IrMoSi [Pnma]
functional: r2SCAN
largest atomic moment: 0.61 μB
magnetisation: 0.00 T
size of the spin polarisation at Fermi level: 0.00 %
lead of parallel spins over the best other order: -10 meV per magnetic atom

Bi5V2O12 [C2]
functional: r2SCAN+U
largest atomic moment: 0.78 μB
magnetisation: 0.00 T
lead of parallel spins over the best other order: -2 meV per magnetic atom

Ce3OsSi [Fmmm]
functional: r2SCAN
remark: the magnetic order is undecided
largest atomic moment: 0.78 μB
magnetisation: 0.24 T
size of the spin polarisation at Fermi level: 44 %
lead of parallel spins over the best other order: 1 meV per magnetic atom

infinite-layer FeO2Sr
functional: r2SCAN
largest atomic moment: 3.30 μB
magnetisation: 0.00 T
lead of parallel spins over the best other order: -143 meV per magnetic atom
experiment: ordered moment = 3.6 μB (for Fe, at 10 K, by neutron diffraction, on a powder)

CrGeO6Sb [P42nm]
functional: r2SCAN+U
largest atomic moment: 2.42 μB
magnetisation: 0.00 T
lead of parallel spins over the best other order: -2 meV per magnetic atom

Ba2InO6Ru [P-3m1]
functional: r2SCAN
remark: the magnetic order is undecided
largest atomic moment: 1.59 μB
magnetisation: 0.00 T
lead of parallel spins over the best other order: -22 meV per magnetic atom

Cu2Mn3TiS8 [R-3m]
functional: r2SCAN
largest atomic moment: 3.60 μB
magnetisation: 0.52 T
size of the spin polarisation at Fermi level: 99 %
lead of parallel spins over the best other order: 26 meV per magnetic atom

G-phase Al16Co7Ti6
functional: r2SCAN
largest atomic moment: 0.32 μB
magnetisation: 0.11 T
size of the spin polarisation at Fermi level: 51 %

F6FeIn [R-3]
functional: r2SCAN+U
largest atomic moment: 4.11 μB
magnetisation: 0.00 T
lead of parallel spins over the best other order: -4 meV per magnetic atom

LiO8 [R-3m]
functional: r2SCAN
remark: the magnetic order is undecided
largest atomic moment: 0.53 μB
magnetisation: 0.32 T
size of the spin polarisation at Fermi level: 100 %

MgV2O2F6 [P1]
functional: r2SCAN+U
remark: the magnetic order is undecided
largest atomic moment: 0.77 μB
magnetisation: 0.16 T
lead of parallel spins over the best other order: 0.0 meV per magnetic atom

HfMnMo [Imma]
functional: r2SCAN
largest atomic moment: 2.52 μB
magnetisation: 0.00 T
size of the spin polarisation at Fermi level: 0.00 %
lead of parallel spins over the best other order: -64 meV per magnetic atom

Heusler-type Mn3Si
functional: r2SCAN
largest atomic moment: 3.08 μB
magnetisation: 0.26 T
size of the spin polarisation at Fermi level: 100 %
lead of parallel spins over the best other order: -124 meV per magnetic atom
experiment: ordered moment = 1.72 μB (D0_3, for Mn, 4.2 K, C site)

Ni2P2O7 [C2/m]
functional: r2SCAN+U
largest atomic moment: 1.74 μB
magnetisation: 0.00 T
lead of parallel spins over the best other order: -4 meV per magnetic atom

Pt4V [I4/m]
functional: r2SCAN
largest atomic moment: 1.02 μB
magnetisation: 0.00 T
size of the spin polarisation at Fermi level: 0.00 %
lead of parallel spins over the best other order: -11 meV per magnetic atom

Mn2Sn [P63/mmc]
functional: r2SCAN
largest atomic moment: 4.04 μB
magnetisation: 0.00 T
size of the spin polarisation at Fermi level: 0.00 %
lead of parallel spins over the best other order: -49 meV per magnetic atom
experiment: saturation magnetisation = 0.59 T (at liquid air temperature)

Ga2NTi6 [P-3m1]
functional: r2SCAN
largest atomic moment: 0.22 μB
magnetisation: 0.00 T
size of the spin polarisation at Fermi level: 0.00 %
lead of parallel spins over the best other order: -4 meV per magnetic atom

6H-MnO3Sr
functional: r2SCAN
largest atomic moment: 2.39 μB
magnetisation: 0.00 T
lead of parallel spins over the best other order: -97 meV per magnetic atom
experiment: MnO3Sr (cubic perovskite, Pm-3m): ordered moment = 2.6 μB (for Mn)

Co3FeGa4 [Im-3m]
functional: OFR2
largest atomic moment: 0.59 μB
magnetisation: 0.03 T
size of the spin polarisation at Fermi level: 6 %
lead of parallel spins over the best other order: -4 meV per magnetic atom

HfMn2O6 [Pbcn]
functional: r2SCAN+U
largest atomic moment: 2.52 μB
magnetisation: 0.00 T
lead of parallel spins over the best other order: -14.9 meV per magnetic atom

AgO6V2 [P-1]
functional: HSE06
remark: the magnetic order is undecided
largest atomic moment: 0.54 μB
magnetisation: 0.09 T

KGdS2 [R-3m]
functional: r2SCAN
remark: the magnetic order is undecided
largest atomic moment: 6.97 μB
magnetisation: 0.00 T
lead of parallel spins over the best other order: -2 meV per magnetic atom

AsCoMn [Pnma]
functional: r2SCAN
largest atomic moment: 3.69 μB
magnetisation: 0.90 T
size of the spin polarisation at Fermi level: 7 %
lead of parallel spins over the best other order: 31 meV per magnetic atom

Na2MoF6 [P-31m]
functional: r2SCAN+U
remark: the magnetic order is undecided
largest atomic moment: 1.13 μB
magnetisation: 0.19 T
lead of parallel spins over the best other order: 0.0 meV per magnetic atom

Ba2VSi2O8 [P4bm]
functional: r2SCAN+U
remark: the magnetic order is undecided
largest atomic moment: 0.72 μB
magnetisation: 0.00 T
lead of parallel spins over the best other order: 0.0 meV per magnetic atom

LiFeSi4O10 [P2/c]
functional: r2SCAN+U
remark: the magnetic order is undecided
largest atomic moment: 3.83 μB
magnetisation: 0.26 T
lead of parallel spins over the best other order: -1 meV per magnetic atom

O6U2Y [Immm]
functional: r2SCAN
remark: the magnetic order is undecided
largest atomic moment: 1.34 μB
magnetisation: 0.30 T

Ca2Fe7O11 [C2/m]
functional: HSE06
largest atomic moment: 3.91 μB
magnetisation: 0.00 T
lead of parallel spins over the best other order: -83 meV per magnetic atom

CoFeGeMn [F-43m]
functional: r2SCAN
largest atomic moment: 2.97 μB
magnetisation: 1.03 T
size of the spin polarisation at Fermi level: 81 %
lead of parallel spins over the best other order: 16 meV per magnetic atom
experiment: saturation moment per atom = 1.02 μB (polycrystal, 5 K, saturation magnetisation)

N2Rb [Immm]
functional: r2SCAN
largest atomic moment: 0.11 μB
magnetisation: 0.00 T
size of the spin polarisation at Fermi level: 0.00 %

monoclinic CrF3K
functional: r2SCAN+U
largest atomic moment: 3.11 μB
magnetisation: 0.00 T
lead of parallel spins over the best other order: -2 meV per magnetic atom
experiment: ordered moment = 3.34 μB (for Cr, at 10 K, by neutron diffraction, on a polycrystal)

UNbC2 [R-3m]
functional: r2SCAN
largest atomic moment: 1.14 μB
magnetisation: 0.00 T
size of the spin polarisation at Fermi level: 0.00 %
lead of parallel spins over the best other order: -27 meV per magnetic atom